Simulation summary

Task: estimate the DFT-r2SCAN result for Be<sub>7</sub>C<sub>2</sub>N<sub>2</sub> in No. 160.
Answer: net spin moment 0.00 μB per atom

Q: What does DFT-r2SCAN give for Li6LaAs3 in P2/c?
A: The net spin moment is 0.00 μB per atom.

Q: What does DFT-r2SCAN give for Y<sub>7</sub>Ge in No. 194?
A: The average volume per atom is 32.1 A^3/atom.

Q: What does DFT-r2SCAN give for Cr<sub>8</sub>AlScCu<sub>2</sub>S<sub>16</sub> in No. 115?
A: The bulk modulus B is 95 GPa.

Q: What does DFT-r2SCAN give for CoFeTe2(111) in Pc, monoclinic (remark: may be polar)?
A: The E<sub>surf</sub> is 0.37 J m-2.

Task: estimate the r2SCAN+rVV10 result for SnHg<sub>2</sub>Cu<sub>2</sub>Se<sub>5</sub> in No. 4.
Answer: formation energy -0.29 eV atom⁻¹

Q: What does r2SCAN+U give for Ti2Nb6O11 in C2/m?
A: The formation energy is -2.73 eV atom⁻¹.

Q: What does DFT-r2SCAN give for V3Pd5Cu in Imm2?
A: The net spin moment is 0.00 μB per atom.

Q: What does DFT-r2SCAN give for BeOsKH<sub>7</sub> in No. 4?
A: The average volume per atom is 11.3 A^3/atom.

Q: What does DFT-r2SCAN give for MnGe in No. 194?
A: The largest site-resolved magnetic moment is 3.31 μB, the saturation magnetic polarisation J<sub>s</sub> is 1.10 T, the absolute spin polarisation at the Fermi level is 25 % and the ferromagnetic stabilization energy relative to the lowest competing magnetic order is 46.6 meV per magnetic atom.
When MnGe (B20 cubic, P213) is measured, the ordered moment is 1.83 μB (for Mn, 10 K, neutron powder diffraction). When MnGe (B20, P213) is measured, the saturation moment per atom is 0.95 μB (in a saturating field, 5 K, approximate; field-induced technical saturation above about 13 T, helimagnet, magnetization curves).

Q: What does DFT-r2SCAN give for Ag<sub>2</sub>BaGe<sub>2</sub> in No. 139?
A: The crystal density is 7.20 g/cc, the decomposition energy (negative if stable) is 16 meV/atom, the cohesive energy is 3.47 eV atom⁻¹ and the DOS(E<sub>F</sub>) is 0.35 per eV per atom.

Q: What does DFT-r2SCAN give for V<sub>2</sub>NbCrLi<sub>2</sub>O<sub>8</sub> in No. 15?
A: The calculated direct gap E<sub>g</sub>^dir is 0.56 eV.